Calculated properties

L12 Mn3Ge (space group #221), +2.4% strain along the [001] axis, no transverse cell relaxation / SCAN+rVV10 / net magnetic moment: 2.3 μB/atom; vs measured: unstrained Mn3Ge (D0_22, I4/mmm): saturation moment per atom = 0.23 μB (298 K, composition Mn3.4Ge)
cubic CrAg3Se4 (space group #215) / MS2 / net magnetic moment: 0.2 μB/atom
rhombohedral NiF3 (space group #167) / optPBE-vdW / net magnetic moment: 0.2 μB/atom
Co2Si (space group Fm-3m), +2% biaxial strain in the (001) plane / PBEsol / net magnetic moment: 0.2 μB/atom
trigonal Y2ErAuZn2 (space group #164) / r2SCAN / net magnetic moment: 0.5 μB/atom
tetragonal LaMnFeSi2 (space group #119) / LAK / net magnetic moment: 1.3 μB/atom
tetragonal YCuMnGe2 (space group #119), +1.5% strain along the [110] axis, no transverse cell relaxation / HISS / net magnetic moment: 0.8 μB/atom
CrC (space group Fm-3m), +1.6% biaxial strain in the (110) plane / HSE06 / net magnetic moment: 1.0 μB/atom
trigonal Fe2Co (space group #164), (0001)-plane biaxial strain: +1.5% / HSE06 / net magnetic moment: 2.5 μB/atom
hexagonal Co3N (space group #182), (11-20)-plane biaxial strain: -0.75% / PBEsol / net magnetic moment: 0.6 μB/atom
FePdPt2 (space group P4/mmm), +1.5% uniaxial strain along [110] / PBEsol / net magnetic moment: 1.1 μB/atom
rhombohedral NiSiO3 (space group #148), ε_[0001] = -0.75%, uniaxial / SCAN / net magnetic moment: 0.4 μB/atom
Ba2CrNbS5O (space group I4mm) / HSE06 (remark: not the ground state; doubtful: it relaxed to a cell whose proportions differ from the given one's by over 8%) / net magnetic moment: 0.3 μB/atom
MoPt2Se4Te2 (space group P-3m1) / PBEsol / net magnetic moment: 0.0 μB/atom
W2Ti3C5 (space group P-6m2) / r2SCAN / net magnetic moment: 0.1 μB/atom
monoclinic MnCdCl2 (space group #12) / WC / net magnetic moment: 0.0 μB/atom
rhombohedral Ti3Mg2 (space group #166) / LDA+SOC / net magnetic moment: 0.4 μB/atom
rhombohedral SrCrF6 (space group #148) / MVS / net magnetic moment: 0.3 μB/atom
cubic Mn2CoAl (space group #216) / PBEsol+SOC (remark: doubtful: the result may owe much to the strain of another method's geometry) / net magnetic moment: 1.8 μB/atom; vs measured: saturation moment per atom = 0.515 μB (polycrystal, 5 K, SQUID VSM magnetisation)
tetragonal Ti2CoH2 (space group #139) / r2SCAN+SOC / net magnetic moment: 0.2 μB/atom
α-Sr2VO4 (space group #139), (100)-plane biaxial strain: +2.4% / r2SCAN / net magnetic moment: 0.1 μB/atom
corundum V2O3 (space group #167), (10-10)-plane biaxial strain: -3% / vdW-DF-cx / net magnetic moment: 0.4 μB/atom
YFe2GeSi (space group I4mm) / HISS (remark: doubtful: it relaxed to a cell whose proportions differ from the given one's by over 8%) / net magnetic moment: 1.1 μB/atom
monoclinic Sr2CrNbO6 (space group #12) / HSE06 (remark: not the ground state) / net magnetic moment: 0.3 μB/atom
rhombohedral NbV2S6 (space group #148) / r2SCAN+rVV10 / net magnetic moment: 0.3 μB/atom
orthorhombic LiPr2Se3H (space group #71) / PBEsol+SOC / net magnetic moment: 0.6 μB/atom
tetragonal CrAu2Pd (space group #123) / r2SCAN / net magnetic moment: 1.1 μB/atom
TiCrNiAl (space group F-43m), +2.4% uniaxial strain along [001] / r2SCAN / net magnetic moment: 1.2 μB/atom
B20 MnSi (space group #198), (001)-plane biaxial strain: +1.5% / optB86b-vdW / net magnetic moment: 0.5 μB/atom; vs measured: unstrained MnSi (P213): saturation moment per atom = 0.2 μB (magnetization measurement)
inverse Heusler Mn2FeAl, in the Mn2FeGa lattice / HSE06 / net magnetic moment: 2.8 μB/atom
monoclinic ordered Co5Si0.5Ge0.5 (space group #12) / PBEsol (remark: doubtful: it relaxed to a cell whose proportions differ from the given one's by over 8%) / net magnetic moment: 1.0 μB/atom
rhombohedral CrRu2Pb (space group #166), in the CrRu2Sn lattice / HSE06 / net magnetic moment: 0.0 μB/atom